Calculations on Pt$_2$Mo$_2$Se$_5$Te$_3$ [P3m1, trigonal] with SevenNet-0 (machine-learned potential) (remark: doubtful: it includes the strain energy of another functional's geometry) yield a formation energy from the elements of -0.40 eV per atom.

Calculations on Au$_3$Ag$_2$Sn [C2/m, monoclinic] (-1.2% biaxial strain in the (001) plane) with DFT (LDA) (remark: doubtful) yield an E$_{strained}$ − E$_{unstrained}$ of 3.712 meV per atom.

With DFT-PBE, we obtain for Ir$_3$VO$_8$ [Cmmm, orthorhombic] a formation energy from the elements of -1.19 eV per atom.

With DFT-PBEsol, we obtain for YbC6 [P63/mmc] (-0.75% biaxial strain in the (0001) plane) an a of 4.291 angstrom, a cell parameter along the c axis of 8.774 angstrom, a ρ$_{calc}$ of 5.817 g/cm³, a mean nearest-neighbour distance of 1.600 angstrom, a shortest Yb nearest-neighbour distance of 2.619 angstrom and a maximum distance from Yb to its first-shell neighbors of 2.619 angstrom. Measurements on unstrained YbC6 (P63/mmc) find a = 4.32, c = 9.207 Å (powder X-ray diffraction).

Calculations on wurtzite ZnO [P63mc] (+1.5% uniaxial strain along [11-20], other dimensions held) with PBE+D3 yield a computed direct band gap of 0.923 eV. In the lab, unstrained ZnO (wurtzite, P63mc) shows a band gap of 3.37 eV.

Calculations on MnFePtNi [Pmmm, orthorhombic] (+2.4% uniaxial strain along [100]) with SevenNet-l3i5 (machine-learned potential) yield an E$_{strained}$ − E$_{unstrained}$ of 3.755 meV per atom and a stress along the uniaxial loading direction (positive for tension) of 4.155 GPa.

Calculations on TiSiO$_4$ [Cmmm, orthorhombic] (-1% uniaxial strain along [001]) with DFT (LDA) yield a computed VBM–CBM gap of 0.96 eV.

With PET-OMat-S+D3(BJ) (machine-learned potential), we obtain for ε-In$_2$S$_3$ (+2% biaxial strain in the (10-10) plane) a volume per atom of 22.7 Å³/atom. Experiment gives unstrained In2S3 (R-3c) a volume of 21.83 Å³/atom (diffraction).

Calculations on TaNb5Bi6 [Cm] with DFT-r2SCAN yield a ρ$_{calc}$ of 11.43 g/cm³, a mean nearest-neighbour distance of 2.874 angstrom, an a of 13.11 angstrom, a unit-cell parameter b of 3.827 angstrom, a cell parameter along the c axis of 11.50 angstrom and a cell angle beta (conventional cell) of 107.0 degrees.

With DFT-PBEsol, we obtain for Ta$_2$O$_5$ [Pmm2, orthorhombic] (+3% biaxial strain in the (001) plane) a volume per atom of 12.9 Å³/atom. Measurements on unstrained Ta2O5 (Pmmm) find a volume of 12.73 Å³/atom (diffraction).

With DFT-PBEsol, we obtain for InSbSe3 [R3m] a volume per atom of 24.3 Å³/atom.

Calculations on Rb$_2$PbO$_3$ [Cmcm, orthorhombic] with DFT-PBE yield a lowest ω$_{opt}$(Γ) (< 0 if imaginary) of -76.74 cm⁻¹.

With DFT-PBE, we obtain for Lu$_2$CoAl$_8$ [P4/mmm, tetragonal] (+1.5% shear strain between [100] and [001]) a density of electronic states g(E) within roughly 0.4 eV on either side of the Fermi level of 0.316 states/eV per atom.

With DFT-PBEsol, we obtain for HgGaSn2O6 [R3] a computed VBM–CBM gap of 0.00 eV.

With PBE+D3(BJ), we obtain for MgSnO2 [P4mm] (at 1 GPa) a ΔV/V$_0$ of -4.436 %.

With DFT-PBEsol, we obtain for 15R-ZnS [R3m, rhombohedral] a ρ$_{calc}$ of 4.217 g/cm³, a mean nearest-neighbour distance of 2.318 angstrom, an a of 3.783 angstrom, a cell parameter along the c axis of 46.43 angstrom and a shortest Zn–X distance (X any atom) of 2.317 angstrom. In the lab, ZnS (R3m) shows a = 3.83, c = 46.88 Å (15R). In the lab, ZnS (hexagonal, P63mc) shows a density of 4.09 g/cm³.

Calculations on Pb$_2$SnSe$_3$ [Pmmm, orthorhombic] (at 4.5 GPa) with DFT-PBEsol yield an a of 3.589 angstrom, a unit-cell parameter b of 7.190 angstrom, a cell parameter along the c axis of 10.79 angstrom, a ρ$_{calc}$ of 9.182 g/cm³, a mean nearest-neighbour distance of 3.090 angstrom and a shortest Pb nearest-neighbour distance of 3.106 angstrom.

Calculations on Li$_2$Sr$_6$SbAsO$_{12}$ [R$\bar{3}$, rhombohedral] (+1.6% biaxial strain in the (11-20) plane) with DFT-PBEsol yield an E$_{strained}$ − E$_{unstrained}$ of 3.953 meV per atom and a half-trace of the in-plane stress tensor (compression negative) of 2.880 GPa.

With DFT-PBEsol, we obtain for Pb2ZrTiO6 [P4mm] (+0.75% uniaxial strain along [110]) a computed direct band gap of 2.808 eV.

Calculations on AgCu$_{11}$Al$_4$ [P$\bar{4}$m2, tetragonal] (at 6 GPa) with DFT-PBE yield a density of electronic states g(E) within roughly 0.4 eV on either side of the Fermi level of 0.293 states/eV per atom.

Calculations on CSi3O8 [Cmmm] with PBE+D3(BJ) yield a volume per atom of 7.6 Å³/atom.

With DFT-PBEsol, we obtain for Bi$_2$O$_2$Se [I4/mmm, tetragonal] (+3.6% biaxial strain in the (110) plane, other dimensions held) a mean nearest-neighbour distance of 2.540 angstrom, a shortest O nearest-neighbour distance of 2.344 angstrom and a maximum distance from O to its first-shell neighbors of 2.344 angstrom.

With DFT-PBEsol, we obtain for zinc-blende GaAs [F-43m] (+2% biaxial strain in the (110) plane) a volume per atom of 23.4 Å³/atom. As measured, unstrained GaAs (F-43m) has a volume of 22.59 Å³/atom (diffraction).

With DFT (LDA), we obtain for TaW$_3$S$_8$ [Cm, monoclinic] (+2% biaxial strain in the (100) plane, other dimensions held) (remark: doubtful) a density of electronic states g(E) within roughly 0.4 eV on either side of the Fermi level of 0.209 states/eV per atom.

With DFT-PBEsol, we obtain for CrTiNbN3 [P3m1] (+2% biaxial strain in the (11-20) plane) a computed VBM–CBM gap of 0.00 eV.

Calculations on low-temperature 4H-SrMnO$_3$ (+3% biaxial strain in the (001) plane, other dimensions held) with DFT-PBE (remark: not the ground state) yield a net magnetization of 0.60 μB per atom.

With DFT-PBEsol, we obtain for theta-Al$_2$O$_3$ [C2/m, monoclinic] (+1% uniaxial strain along [001]) a static ε$_r$ of 8.9. In the lab, unstrained Al2O3 (R-3c) shows a static permittivity of 9 (ceramic, 95% density).

With DFT-PBE, we obtain for Mg3Ru2 [P4132] (+1% biaxial strain in the (001) plane, other dimensions held) a density of electronic states g(E) within roughly 0.4 eV on either side of the Fermi level of 0.540 states/eV per atom, an E$_{strained}$ − E$_{unstrained}$ of 2.331 meV per atom and a half-trace of the in-plane stress tensor (compression negative) of 2.291 GPa.

With PBE+D3(BJ), we obtain for hcp K (remark: doubtful: the k-mesh, or the interpolation on it, may be too coarse) a density of electronic states g(E) within roughly 0.2 eV on either side of the Fermi level of 0.745 states/eV per atom and an avg. Fermi velocity v$_F$ of 7.906 10⁵ m/s.

With GW (G0W0@PBE), we obtain for CdMgSSe [P3m1, trigonal] (+1.5% biaxial strain in the (0001) plane) a computed direct band gap of 2.627 eV.

With DFT-PBEsol, we obtain for ReMoO$_6$ [Pmm2, orthorhombic] (-4.5% uniaxial strain along [010]) a volume per atom of 13.2 Å³/atom.

Calculations on a sheet of Mo$_2$Se$_2$STe with rSCAN (remark: doubtful) yield a conduction band minimum below the vacuum level of 3.64 eV.